Computed values

[PBEsol] Y₂Pt₂Ga₂Sn in P1: cell volume per atom = 19.6 Å³/atom
[r2SCAN] SrLaAgIn in F-43m: cell volume per atom = 30.4 Å³/atom
[HSE06] KAlTe₂ in C2/c: cell volume per atom = 37.8 Å³/atom
[r2SCAN] ZnInNO in Pmc2₁: cell volume per atom = 13.7 Å³/atom
[SevenNet-l3i5 (machine-learned potential)] La2AsSb in C2/m: cell volume per atom = 32.4 Å³/atom
[PBEsol] Ca₂Al₃GaB₄O₁₄ in R3: cell volume per atom = 13.3 Å³/atom
[r2SCAN] BaCaCdPAs in Cmc21: cell volume per atom = 27.7 Å³/atom
[PET-OMAD-S (machine-learned potential)] Y₄AuCu₂Zn in R-3m: cell volume per atom = 21.2 Å³/atom
[SevenNet-0 (machine-learned potential)] KCd₂F₅ in Immm: cell volume per atom = 15.6 Å³/atom
[LDA] Rb₄ICl₇ in Amm2: cell volume per atom = 33.8 Å³/atom
[PBEsol] VCo₃Ni₃ in P6₃/m: cell volume per atom = 10.6 Å³/atom
[PBEsol] SrPdGa₂ in R-3m: cell volume per atom = 22.1 Å³/atom
[HSE06] Ca2PbO4 in Fmmm: cell volume per atom = 15.0 Å³/atom; vs observed: Ca2PbO4 (Pbam): volume 13.73 Å³/atom (diffraction)
[r2SCAN+D3(BJ)-ATM] Cd₂HgSe₂Te in Cm: cell volume per atom = 30.7 Å³/atom
[PBEsol] TlAgMnSnBr6 in R3: cell volume per atom = 29.8 Å³/atom
[LDA] FeCuO in P4/nmm (remark: not the ground state): cell volume per atom = 9.7 Å³/atom
[PET-OMat-S (machine-learned potential)] MnPt₃ in P6₃/mmc: cell volume per atom = 15.2 Å³/atom; vs observed: MnPt3 (Pm-3m): volume 14.80 Å³/atom (diffraction)
[r2SCAN] KGdS₂ in R-3m: cell volume per atom = 26.5 Å³/atom; vs observed: volume 26.20 Å³/atom (303 K, diffraction)
[PBEsol] Ni3Fe2Pt in P1: cell volume per atom = 11.6 Å³/atom
[PBEsol] YCuSe₂ in P3m1: cell volume per atom = 22.3 Å³/atom
[r2SCAN] Ag2GeTe3 in Cc: cell volume per atom = 31.3 Å³/atom
[r2SCAN] RhPt3 in Fmmm: cell volume per atom = 14.9 Å³/atom
[PET-MAD-S 1.6 (machine-learned potential)] Hf6N5 in C2/m: cell volume per atom = 12.6 Å³/atom
[PBEsol] V₂Ni₁₀AsP in I4/mmm: cell volume per atom = 11.5 Å³/atom